| crystal | space group | case | theory | remark | result | observed |
|---|---|---|---|---|---|---|
| GaAlBN3 | Imm2 | - | PET-MAD-S 1.6 (machine-learned potential) | - | heat of formation -0.9 eV/atom | - |
| Ti2FeIr2PdAl2 | #115 | +2% biaxial strain in the (001) plane, other dimensions held | DFT (PBEsol) | - | electronic DOS in a window of about ±0.2 eV centered on the Fermi energy 0.503 states/eV per atom; spin polarisation of the electronic states near the Fermi level 36.90 %; largest atomic spin magnetic moment 0.850 μ_B; E_strain 14.87 meV atom⁻¹; average in-plane stress (tensile positive) 8.067 GPa | - |
| Sb3Al2P3As2 | #44 | - | DFT (r2SCAN) | - | mean atomic volume 26 Å^3/atom | - |
| Pd2Au2Zn | #139 | - | PET-OMat-S (machine-learned potential) | - | heat of formation -0.3 eV/atom | - |
| CaSrSeTe | R3m | - | hybrid DFT (HSE06) | - | computed direct gap E_g,dir 3.292 eV; harmonic mean of the directional hole effective masses 0.397 mₑ | - |
| NiAlP | #216 | - | AM05 | - | mean atomic volume 13 Å^3/atom | - |
| Pt4AgTiCu4 | #47 | - | DFT (PBEsol) | - | electronic DOS in a window of about ±0.4 eV centered on the Fermi energy 0.524 states/eV per atom; isotropic shear modulus μ (Hill approximation) 70.49 GPa; isotropic Young's modulus in the Voigt–Reuss–Hill (VRH) scheme 189.4 GPa; highest Γ-point phonon frequency of the simulation cell 267.7 cm-1; Pt4AgCu5–Pt4AgTi5 mixing energy (Pmmm endmembers as reference) -112.9 meV atom⁻¹; Poisson's ratio (Hill) 0.344 | - |
| NaAu3ZrTe4 | P-43m | - | DFT (PBEsol) | - | heat of formation -0.4 eV/atom | - |
| Ti4Cr4CN3 | #107 | - | r2SCAN+rVV10 | - | heat of formation -1.1 eV/atom | - |
| Ag2HgGeS2Te2 | Fmm2 | on the lattice of Ag2HgSnS2Te2 | HSE12+SOC | doubtful | computed direct gap E_g,dir 0.730 eV | - |
| Ti4PdAg | #65 | - | DFT (r2SCAN) | - | mean atomic volume 17 Å^3/atom | - |
| SrMgO2 | #129 | on the lattice of BaMgO2 | hybrid DFT (HSE06) | - | mean nearest-neighbour (NN) spacing 2.171 Å; mean distance d_avg of the 14 nearest atoms from the Sr site 3.105 Å | - |
| Mg2ZnCdIn2 | P-4m2 | - | rMS-RPBEl | - | computed energy band gap 0.0 eV | - |
| K2ZnGeO4 | #82 | on the lattice of K2CdGeO4 | DFT (PBEsol) | without LO-TO splitting | highest-frequency Γ mode without LO–TO splitting 712 cm-1 | unstrained K2ZnGeO4 (Pca21): highest zone-centre phonon 801.5 cm⁻¹ (powder, Raman) |
| TiF2Cl2 | P2/c | at 4.5 GPa | r2SCAN+D3(BJ) | - | lowest q = 0 optical phonon frequency ν_opt (minus sign if imaginary) 79.18 cm-1 | - |
| tantalum(IV) selenide | #166 | - | r2SCAN+D3(BJ) | - | mean atomic volume 22 Å^3/atom | TaSe2 (P63/mmc): volume 21.58 Å³/atom (diffraction) |